Calculated properties

Calculations on Cu$_{5}$FeS$_{4}$ [R3m] with DFT-r2SCAN yield a formation energy from the elements of -0.30 eV/atom. Measurements on Cu5FeS4 (bornite, Pbca) find a formation enthalpy of -371.6 kJ/mol (298.15 K).
Calculations on Cs$_{2}$Rb$_{2}$PdTe$_{2}$Cl$_{2}$ [Cmmm] with r2SCAN+rVV10 yield an atomic volume of 36.3 Å3/atom.
Calculations on PdGaSnIrTe2 [P21/c] with r2SCAN+rVV10 yield an atomic volume of 21.7 Å3/atom.
With DFT-HSE06, we obtain for CuGeAsS [R3m] a calculated bandgap of 0.39 eV.
With DFT-HSE06, we obtain for HgBe$_{7}$Te$_{8}$ [P1] a calculated band gap including spin-orbit coupling of 2.17 eV.
With DFT-r2SCAN, we obtain for the (01-15) Ti$_{2}$Cu$_{2}$P$_{3}$ surface [R-3m] an E$_{vac}$ − E$_{F}$ of 4.53 eV.
Calculations on the (001) Cs$_{4}$Na$_{3}$CaBiTe$_{3}$ surface [C2/m] with r2SCAN+rVV10 yield an ionisation potential from a semi-local functional of 2.13 eV and an E$_{vac}$ − E$_{CBM}$ (semilocal DFT) of 0.35 eV.
With r2SCAN+rVV10, we obtain for hexagonal perovskite NiBaO3 a modulus of rigidity of 33.3 GPa and a Young modulus of 90.3 GPa.
With DFT-r2SCAN, we obtain for MgTi$_{36}$InSi$_{16}$N$_{18}$ [P-6m2] a bulk elastic modulus of 187 GPa.
With DFT-r2SCAN, we obtain for Ca2NiSn6 [Fm-3m] a formation energy from the elements of -0.25 eV/atom.
Calculations on MgZn$_{2}$O$_{3}$ [Cmc2$_{1}$] with DFT-r2SCAN yield a modulus of rigidity of 45 GPa and a Young modulus of 121 GPa.
With r2SCAN+DMFT at 600 K with a fixed double counting, paramagnetic, we obtain for Mn3Ir2Sb3 [Imm2] (double counting: fixed, kelvin: 600) a PM-state E$_{gap}$ (DMFT) of 0.0 eV, a maximum persistent local moment μ$_{loc}$ (one Cartesian component, paramagnetic DMFT) of 3.82 μB and a maximum DMFT instantaneous local moment √⟨m_z²⟩ of 3.93 μB.
Calculations on Co$_{2}$NbAl [I4/mmm] with DFT-r2SCAN yield a maximum local moment m$_{max}$ of 1.24 μB, a μ$_{0M}$ of 0.44 T, an unsigned degree of spin polarisation at E$_{F}$ of 100 % and an energy of the lowest non-ferromagnetic order relative to the ferromagnetic state of 73 meV per magnetic atom. When Co2NbAl (Fm-3m) is measured, the saturation moment per atom is 0.3375 μB. When Co2NbAl (Fm-3m) is measured, the ordered moment is 0.67 μB (for Co).
Calculations on NaCo12Ni8InGaB6 [F-43m] with DFT-r2SCAN yield an atomic volume of 10.1 Å3/atom.
Calculations on CoNiBeSi [P4/nmm] with DFT-r2SCAN yield a modulus of rigidity of 111 GPa and a Young modulus of 285 GPa.
With DFT-r2SCAN, we obtain for Co$_{3}$GeAs$_{2}$ [P-62m] a maximum local moment m$_{max}$ of 0.66 μB, a μ$_{0M}$ of 0.00 T, an unsigned degree of spin polarisation at E$_{F}$ of 0.00 % and an energy of the lowest non-ferromagnetic order relative to the ferromagnetic state of -9 meV per magnetic atom.